Computed values

Formula; Symmetry; Case; Theory; Remark; Mean atomic volume [Å3/atom]; experimental value
hexagonal RePt₉; P6̄m2; external pressure of 12 GPa; PET-OMAD-S (machine-learned potential); -; 14.4; -
orthorhombic Sc₂YAl₃O₉; Cmmm; external pressure of 4 GPa; PBE; -; 9.8; -
TlGeI3; R3m; -; r2SCAN; -; 43.6; -
rhombohedral LaAgO₂; R3̄m; -1% [0001] uniaxial strain; PET-OMAD-S (machine-learned potential); -; 18.8; -
AlB2-type chromium diboride; P6/mmm; -; r2SCAN; doubtful; 7.9; volume = 7.82 Å³/atom (diffraction)
HfSnS4; P-4m2; -; PBEsol; -; 20.9; -
MgAgHgSn; F-43m; -; revPBE+D3(BJ); -; 20.8; -
monoclinic ordered In₀.₅Ga₀.₂₅Al₀.₂₅P; Cm; -; CHGNet 0.3.0 (machine-learned potential); -; 23.1; -
monoclinic Co₇Cu; C2/m; +0.5% [001] uniaxial strain; MEAM (force field); -; 11.2; -
Y3Ge6N11; P4bm; +1.5% biaxial strain in the (001) plane; PBEsol; -; 13.7; -
orthorhombic CuInSn₂O₆; Pmm2; +1.2% [001] uniaxial strain; PBEsol; -; 14.0; -
hexagonal NbWS₄; P6̄m2; +2% [112̄0] uniaxial strain; PBE+D3(BJ); -; 18.2; -
tetragonal BaWO₄ (barium tungstate); I4₁/amd; -; MACE-MPA-0 (machine-learned potential); -; 20.2; -
trigonal Al₄GaB₇N₁₂; P3m1; -; PBEsol; -; 7.8; -
cubic cesium germanium tribromide; Pm3̄m; -; r2SCAN; -; 33.8; -
hexagonal ordered Mg₀.₅Zn₀.₅O; P6̄m2; -; PBEsol; -; 11.2; -
rhombohedral LiHTa₂O₆; R3; external pressure of 5 GPa; MACE-MPA-0 (machine-learned potential); -; 9.7; -
β-cobalt aluminide; -; -; EAM (force field); -; 13.1; -
cuprite copper(I) oxide; -; -; PBEsol+D3(BJ); -; 12.5; volume = 12.96 Å³/atom (diffraction)
trigonal In₂Al₄As₄BiP; P3m1; external pressure of 1.5 GPa; PBEsol; -; 24.7; -
cubic ordered Cd₀.₇₅Zn₀.₂₅Se; P4̄3m; -; CHGNet 0.3.0 (machine-learned potential); -; 28.2; -
monoclinic LaYNb₂O₈; P2; biaxial ε_∥ = -0.75%, (100) plane; PET-OMat-S (machine-learned potential); -; 13.3; -
tetragonal SrCo₉Ge₄; I4/mcm; -; PBE; -; 13.3; -
SnSi11; C222; +0.75% biaxial strain in the (001) plane; r2SCAN; -; 16.5; -